r2SCAN+D3(BJ) run on Ba4Ga3Ge (space group Pmm2), neutral Ba vacancy (next to 8 Ba, 5 Ga and 2 Ge), 32-atom cell finished: DOS near EF (about ±0.4 eV) = 0.776 states/eV per atom
PET-MAD-S 1.6 (machine-learned potential) run on Mg5STeSe3 (space group Cm) finished: bulk modulus B = 46 GPa
HSE06 run on Al₃Cu (space group I4/mmm), Ga substitutional on Al (Ga_Al) (site 1 of 2), sublattice concentration 1/24 finished: DOS near EF (about ±0.4 eV) = 0.316 states/eV per atom
r2SCAN run on Sr₃NBi (space group Pm-3m) finished: lattice parameter a = 5.223 Å [measured: a = 5.207 Å (Guinier powder XRD)]
r2SCAN run on ScSrAs (space group I4/mmm), Ba substitutional on Sr (Ba_Sr), sublattice concentration 1/10 finished: lattice parameter a = 4.433 Å, cell length c = 16.16 Å, average distance from the dopant site to its 13 nearest neighbors = 3.618 Å, relative change in mean atomic volume = 0.968 %
PBEsol run on Sn3Ge2SiN8 (space group R3m), neutral Ge vacancy (6-fold site), 56-atom cell (remark: doubtful: the moment doesn't fit the electron count, so bands are partly filled on this k-mesh) finished: computed maximum gap around the Fermi energy = 1.079 eV, computed electronic gap between occupied and empty levels = 0.000 eV
r2SCAN run on ordered CsMg₀.₅Cd₀.₅Sb₀.₂₅As₀.₇₅ (space group Fmm2) finished: directionally averaged hole effective mass (harmonic mean) = 0.510 m_e, Voigt–Reuss–Hill shear modulus = 13.94 GPa, VRH Young's modulus = 34.09 GPa, enthalpy of mixing ΔH_mix from the P-4m2 end members Cs₂MgCdAs₂ and Cs₂MgCdSb₂ = 9.274 meV per atom, Poisson's ratio νH in the Hill approximation = 0.223, polycrystalline P-wave velocity = 2.841 km/s
EAM (force field) run on Pt₂FeW (space group P4/mmm) (remark: without LO-TO splitting) finished: top zone-centre optical mode = 206 cm^-1
PBEsol run on (100)-oriented TaFr₂OCl₅ surface (space group I4mm), 14.2 Å thick layer finished: surface energy γ = 0.08 J m-2
r2SCAN run on hexagonal perovskite Ta₄Ba₅O₁₅, Ge substitutional on O (Ge_O) (site 3 of 3), sublattice concentration 1/15 finished: lattice parameter a = 6.002 Å, cell length c = 12.25 Å, avg. dopant–NN distance = 2.565 Å, relative change in mean atomic volume = 7.757 %
r2SCAN run on lanthanum diselenide (LaSe₂) (space group C2/m), neutral La vacancy (V_La), 24 atoms per supercell finished: mean outward relaxation of the nearest neighbours around the defect = -0.018 Å, maximum displacement of a host atom from its unrelaxed position = 0.161 Å
r2SCAN+rVV10 run on Al₄Fe₇Ge₆ (space group Im-3m), Co substitutional on Fe (Co_Fe) (6-fold site), sublattice concentration 1/14 (remark: doubtful) finished: DOS near EF (about ±0.4 eV) = 0.399 states/eV per atom, spin polarization near the Fermi level = -52.65 %, net μ_spin per cell = 17.8 μ_B, highest spin moment of any atom = 1.885 μ_B
LDA run on In₄PdSr (space group Cmcm) finished: heat of formation = -0.54 eV atom⁻¹
SevenNet-0 (machine-learned potential) run on (101)-oriented Zr₂La₂O₅Te₂ surface (space group I4/mmm), 8.1 Å thick layer finished: surface energy γ = 0.50 J m-2
HSE06 run on AlAuSe₂ (space group C2/m) finished: Voigt–Reuss–Hill shear modulus = 23.84 GPa, VRH Young's modulus = 64.03 GPa, Poisson's ratio νH in the Hill approximation = 0.343, polycrystalline P-wave velocity = 3.802 km/s, transverse elastic wave velocity in the polycrystal = 1.859 km/s, Debye temperature from elastic constants = 218.7 K
HSE06 run on Ni₄Ti₃As₄ (space group I-42m), neutral Ni-on-Ti antisite defect (Ni_Ti) (site 2 of 2), 33 atoms per supercell finished: net μ_spin per cell = 2 μ_B, highest spin moment of any atom = 1.091 μ_B
r2SCAN+SOC run on (10-10)-oriented ZnCaGe surface (space group P-62m), 17.9 Å thick layer finished: surface energy γ = 1.10 J m-2
PBEsol run on Ti₈C₄O₃ (space group C2/m) finished: DOS near EF (about ±0.4 eV) = 0.416 states/eV per atom
PBEsol run on MnSc₂MgO₆ (space group R-3) finished: bulk modulus B = 142 GPa
PBEsol run on PdAu3In3Sn3 (space group P3m1), (11-20) surface, 8.9 Å film finished: work function Φ = 4.40 eV
PBEsol run on Ti₃MgC (space group Pm-3m), neutral Mg-on-Ti antisite defect (Mg_Ti), 40 atoms per supercell finished: DOS near EF (about ±0.4 eV) = 0.678 states/eV per atom
HSE06 run on (001)-oriented Ga₂V₂Nb surface (space group C2/m), 9.7 Å thick layer (remark: doubtful) finished: work function Φ = 2.84 eV
r2SCAN run on ordered Hf₃In₀.₇₅Ga₀.₂₅ (space group P4/mmm), Ti substitutional on Hf (Ti_Hf) (site 1 of 5), sublattice concentration 1/24 finished: DOS near EF (about ±0.4 eV) = 0.801 states/eV per atom
BLYP run on Ti2NiAl (space group P4/mmm), neutral Ni vacancy, 32-atom cell finished: DOS near EF (about ±0.4 eV) = 1.112 states/eV per atom